Computed values

We ran HSE06@PBE on Ba3SSe2 in #187 and found that its calculated smallest direct gap is 3.149 eV.

We ran HSE06@PBE on a 2D form of WMoS4 (-0.75% equibiaxial in-plane strain) and found that its calculated smallest direct gap is 2.358 eV.

We ran DFT (r2SCAN) on a 2D form of PtS2 and found that its calculated smallest direct gap is 2.164 eV.

We ran r2SCAN+rVV10 on SnSiO4 in #65 and found that its calculated smallest direct gap is 2.835 eV.

When hexagonal BN (+2% axial strain along [11-20] at fixed cross-section) is calculated with GW (G0W0 from PBE), the calculated smallest direct gap is 5.019 eV. When BN (hexagonal (layered), P63/mmc) is measured, the smallest direct gap is 6.42 eV (film, 300 K, photocurrent excitation spectroscopy).

We ran HSE06@PBE on KLiO8I2 in #166 (external pressure of 7.5 GPa) and found that its calculated smallest direct gap is 3.827 eV.

We ran HSE06@PBE on Sr2Hf2O5Te in #97 (external pressure of 6 GPa) and found that its calculated smallest direct gap is 2.901 eV.

When Cs4BiTaCl12 in P-3m1 is calculated with hybrid DFT (HSE06), the calculated smallest direct gap is 2.331 eV.

We ran hybrid DFT (HSE06) on BaCd2P2 in #164 (biaxially strained by +0.8% in the (0001) plane) and found that its calculated smallest direct gap is 1.180 eV. Experiment gives unstrained BaCd2P2 (P-3m1) a band gap of 1.46 eV (powder, photoluminescence).

We ran r2SCAN+D3(BJ)-ATM on BaSrTi2O6 in R3m (+2% biaxial strain in the (0001) plane) and found that its calculated smallest direct gap is 2.701 eV. Experimentally, BaSrTi2O6 (alloy, Pm-3m) has a smallest direct gap of 3.96 eV (film, optical transmittance).

We ran mBJ on Cs6O2ICl in P-6m2 and found that its calculated smallest direct gap is 3.566 eV.

We ran PBE0@PBE on K2MgHfO4 in C2/m (+1% uniaxial strain along [001]) and found that its calculated smallest direct gap is 6.461 eV.

We ran DFT-PBEsol on Sc3AlN4 in Pmmm (+1.5% biaxial strain in the (100) plane, other dimensions held) and found that its calculated smallest direct gap is 0.255 eV.

When trigonal Se in P3221 is calculated with HSE06@PBE, the calculated smallest direct gap is 1.089 eV. Experimentally, it has a smallest direct gap of 1.95 eV (at an unstated temperature).

We ran DFT-PBE on Al2O3 in #12 (at the lattice parameters of Ga2O3) and found that its calculated smallest direct gap is 3.581 eV. In experiments on unstrained Al2O3 (α, R-3c), the band gap is 8.8 eV (direct).

We ran GFN1-xTB (tight binding) on Ag5Cl3I2 in #71 and found that its calculated smallest direct gap is 1.605 eV.

When rocksalt MgS in #225 (biaxially strained by +3% in the (001) plane) is calculated with PBE+D3, the calculated smallest direct gap is 3.362 eV.

When zincblende SiGe in #216 (external pressure of 3 GPa) is calculated with DFT-PBEsol, the calculated smallest direct gap is 1.929 eV.

We ran HSE06@PBE on GeSi3O8 in #5 (biaxially strained by +1% in the (001) plane, cell otherwise fixed) and found that its calculated smallest direct gap is 6.549 eV.

We ran DFT-PBE on Al2InGaO6 in R3 (-1% biaxial strain in the (0001) plane) and found that its calculated smallest direct gap is 3.006 eV.

We ran GW (G0W0 from PBEsol) on α-LiAlO2 in R-3m (-1.2% biaxial strain in the (0001) plane) and found that its calculated smallest direct gap is 9.637 eV.

We ran DFT-PBE on SnGe4STe4 in R3m (+1.5% biaxial strain in the (11-20) plane) and found that its calculated smallest direct gap is 0.635 eV.

When CsCl-type CsBr in Pm-3m is calculated with PBE0, the calculated smallest direct gap is 6.203 eV. Experimentally, it has a band gap of 7.3 eV.

We ran SCC-DFTB (tight binding) on hexagonal diamond Si in P63/mmc (+1% uniaxial strain along [1-100]) and found that its calculated smallest direct gap is 1.172 eV. As measured, unstrained Si (Fd-3m) has a smallest direct gap of 3.48 eV.